First-principles data

With MACE-MPA-0 (machine-learned potential), we obtain for Ba3C in Cmme (remark: doubtful: it relaxed to a cell whose proportions differ from the given one's by over 8%) a formation energy from the elements of 0.5 eV/atom.
With PBEsol, we obtain for Bi2AlS4Cl in C2/m a transverse acoustic velocity vT in polycrystalline form of 1.721 km s⁻¹ and a Debye temperature (elastic) of 202.2 K.
Calculations on LaCoGe3 in I4mm (biaxially strained by -1% in the (001) plane) with PBEsol yield an average volume per atom of 18 A^3/atom. Measurements on unstrained LaCoGe3 (I4mm) find a volume of 18.67 Å³/atom (diffraction).
Calculations on CaY3Al8 in R3m with rVV10 (remark: doubtful: it includes the strain energy of another functional's geometry) yield a formation energy from the elements of -0.5 eV/atom.
With HSE06, we obtain for Hf3Mn2Pd in P4/mmm a calculated bandgap energy of 0.0 eV.
With MACE-MPA-0 (machine-learned potential), we obtain for Zr4ZnCdC in P-1 a formation energy from the elements of -0.4 eV/atom.
With LDA, we obtain for germanium monosulfide (GeS) in Pmma a formation energy from the elements of -0.3 eV/atom. Measurements on GeS (Pnma) find a formation enthalpy of -69 kJ/mol (298 K).
With r²SCAN+D3(BJ), we obtain for NbMo2Se4Te2 in P-6m2 (remark: doubtful) a net spin moment of 0.1 μB/atom.
With r2SCAN, we obtain for LiZn2ScO4 in I-42m (at the lattice parameters of LiZn2GaO4) a calculated smallest valence-to-conduction band gap at the same k-point of 3.479 eV.
With vdW-DF-C09, we obtain for V6MoFe in P4/mmm (biaxially strained by +2.4% in the (001) plane) a density of states within about 0.2 eV of the Fermi energy of 1.043 states/eV per atom.
Calculations on Pb3Cd2S5 in I4/mmm with vdW-DF2 yield a calculated bandgap energy of 0.6 eV.
Calculations on Hf2InN in R-3m (uniaxial strain ε = +2% along [11-20]) with PET-OMat-S (machine-learned potential) yield a strain energy of 3.636 meV/atom and a uniaxial stress σ (positive in tension) of 3.488 GPa.